First-principles data

Within PBE+D3(BJ), a nanosheet of BiI$_3$ (P-31m, #162) (1 layer) is found to have a CBM depth below vacuum of 3.9 eV.
NbMoB$_4$ (P6/mmm, #191) was studied in SevenNet-l3i5 (machine-learned potential), where its ΔE$_f$ equals -0.5 eV atom⁻¹.
Bi$_2$Sb$_2$Te$_5$Se (Cm, #8) was studied in MACE-MPA-0 (machine-learned potential) (remark: without LO-TO splitting), where its highest-frequency Γ mode without LO–TO splitting equals 169 1/cm.
Measurements on Mo2Se3Te (alloy, P63/mmc) find an optical gap of 1.42 eV (1 layer, photoluminescence peak). A nanosheet of Mo$_2$Se$_3$Te (Cm, #8) (2 layers) was studied in GLLB-SC, where its calculated band gap E$_g$ equals 1.4 eV.
Within SevenNet-0 (machine-learned potential), a neutral Al antisite on the P site in Al$_2$PSb (P-4m2, #115) (32-atom cell, from the pure elements) is found to have a formation energy E$_f$ of 2.4 eV.
An In-for-Ti substitution (site 3 of 3) in TiSiC$_2$ (P3m1, #156) (1 in 9) was studied in MACE-MPA-0 (machine-learned potential), where its substitution energy equals 2.9 eV.
Within DFT-PBEsol, the (110) surface of B2 CoFe (Pm-3m) (4.0 Å film) is found to have a surface formation energy of 2.6 J/m2.
Within DFT-PBEsol, NbW$_3$ (Cmmm, #65) is found to have a lowest optical phonon frequency at Γ (imaginary shown as negative) of 95.58 1/cm.